DFT results

With r2SCAN meta-GGA, we obtain for the (10-12) Hf2 Ir1 Mn3 surface [P6<sub>3</sub>/mmc, No. 194] a work function of 3.8 eV. Calculations on Zr3ZnN [Cmcm] with r2SCAN meta-GGA yield a formation enthalpy of -1.0 eV/atom. With DD-RSH-CAM with spin-orbit coupling, we obtain for Cd1 K6 Te4 [P6<sub>3</sub>mc, No. 186] a theoretical E<sub>g</sub> of 3.1 eV. In the lab, it shows a band gap of 2.51 eV (powder, optical). Calculations on Ca1 Co2 Si2 [I4/mmm, No. 139] with r2SCAN meta-GGA yield a crystallographic density D<sub>x</sub> of 4.83 g/cm^3, an energy relative to competing phases of -49 meV atom⁻¹, an E<sub>coh</sub> of 4.71 eV/atom and a DOS(E<sub>F</sub>) of 0.32 per eV per atom. With r2SCAN meta-GGA, we obtain for Fe5 Sn1 [C2/m, No. 12] a formation enthalpy of 0.0 eV/atom. With r2SCAN meta-GGA, we obtain for interstitial Cu in Fe5AlSi4 [P4/mmm] (remark: with the framework broken) a Cu binding energy (one added atom) of -6.31 eV. Calculations on the (11-20) surface of Mg3Au2Zn [P-3m1] with r2SCAN meta-GGA yield a γ<sub>surf</sub> of 0.9 J m⁻². Calculations on the (021) Co3 Dy3 Zn1 surface [Cmcm, No. 63] with r2SCAN meta-GGA (remark: on (021), with the saddle 0.38 eV below the gas) yield a ΔE‡_diss from NH<sub>3</sub>(g) (r²SCAN) of 0.00 eV. With r2SCAN meta-GGA, we obtain for Be4 Li1 P3 [R-3m, No. 166] a bulk modulus B<sub>0</sub> of 73 GPa. With r²SCAN+rVV10, we obtain for Ni2 Te3 Ti1 [P2<sub>1</sub>/m, No. 11] a crystallographic density D<sub>x</sub> of 6.72 g/cm^3, an energy relative to competing phases of 3 meV atom⁻¹, an E<sub>coh</sub> of 4.22 eV/atom and a DOS(E<sub>F</sub>) of 0.65 per eV per atom. Calculations on FeCo4Al [P3m1] with r²SCAN+rVV10 (remark: 65% if the elements aren't told apart) yield a Wulff area fraction of the main facet family of 36 %. Calculations on P1 Ru1 Sr1 [P4/nmm, No. 129] with r²SCAN+rVV10 yield a modulus of rigidity (G) of 33 GPa and an E-modulus of 80 GPa. Calculations on La8 O48 Sb8 Si1 Ti7 [P312, No. 149] with HSE06 hybrid DFT yield a theoretical E<sub>g</sub> of 4.8 eV. With r²SCAN+rVV10, we obtain for Cd2 S1 Se1 [P3m1, No. 156] a theoretical E<sub>g</sub> of 1.2 eV. With r2SCAN meta-GGA, we obtain for the (110) surface of WGe2 [I4/mmm] a work function of 4.3 eV. Calculations on Cd2 Hg1 S1 Te2 [Imm2, No. 44] with r²SCAN+rVV10 yield a net magnetic moment μ of 0.0 Bohr magnetons per atom. Calculations on Ge1 S6 Si2 [C2/c, No. 15] with r²SCAN+rVV10 yield a formation enthalpy of -0.6 eV/atom. With HSE06 hybrid DFT, we obtain for Ba24HfMo7O48 [P1] a theoretical E<sub>g</sub> of 2.1 eV. Calculations on the (131) Ge2 Zn2 Zr1 surface [Cmcm, No. 63] with r2SCAN meta-GGA yield a γ<sub>surf</sub> of 1.0 J m⁻². Calculations on the (101) Al5 Ge1 surface [Cmmm, No. 65] with DFT (PBEsol) yield a work function of 4.2 eV. With r²SCAN+rVV10, we obtain for Se1 Si1 Y2 [I4<sub>1</sub>/amd, No. 141] a net magnetic moment μ of 0.0 Bohr magnetons per atom. Calculations on the (100) surface of Tl5CeS4 [C2/m] with RPBE (remark: relaxed again to an a axis 23% longer than its try's) yield a ΔE_N (RPBE) of 1.96 eV. Calculations on interstitial P in Pt2Si [I4/mmm] with r2SCAN meta-GGA yield a ΔV<sub>rel</sub>(P_i) of 19.9 Å^3 and a change in total magnetization of the cell upon insertion of one P atom of 0.00 μ_B. With r²SCAN+U, we obtain for Ba3CoNb2O9 [P-3m1] a net magnetic moment μ of 0.0 Bohr magnetons per atom. As measured, Ba3CoNb2O9 (P-3m1) has a saturation moment per atom of 0.14 μB (powder, in a saturating field, 0.64 K, high-field VSM). With r²SCAN+rVV10, we obtain for Sc3 Se1 [Pnma, No. 62] a modulus of rigidity (G) of 45 GPa and an E-modulus of 112 GPa. With RPBE, we obtain for the (001) Co4 Fe1 Mn3 surface [P4/mmm, No. 123] a ΔE_O (RPBE) of -0.80 eV, a ΔE_C (RPBE) of 1.00 eV and a RPBE adsorption energy of C relative to that of O of 1.81 eV. With r2SCAN meta-GGA, we obtain for the (001) Mg8 Sr1 Zn4 surface [I4/mmm, No. 139] a work function of 3.6 eV. With r²SCAN+U, we obtain for the (0001) Mg2 Ni2 O9 Ta2 surface [P-3c1, No. 165] a γ<sub>surf</sub> of 1.2 J m⁻². Calculations on HfZr2N2 [P-3m1] with r2SCAN meta-GGA yield a crystallographic density D<sub>x</sub> of 9.05 g/cm^3, an energy relative to competing phases of 72 meV atom⁻¹, an E<sub>coh</sub> of 7.01 eV/atom and a DOS(E<sub>F</sub>) of 0.47 per eV per atom. With r²SCAN+rVV10, we obtain for Ag2 In1 Sc1 [Fm-3m, No. 225] a volume of 19 Å³ per atom. In the lab, it shows a volume of 18.97 Å³/atom (diffraction). Calculations on O7 Pb3 Ti2 [I4/mmm, No. 139] with r2SCAN meta-GGA yield a formation enthalpy of -2.3 eV/atom. With r2SCAN meta-GGA, we obtain for the (01-15) N3 S1 Tm4 surface [R-3m, No. 166] a work function of 3.0 eV.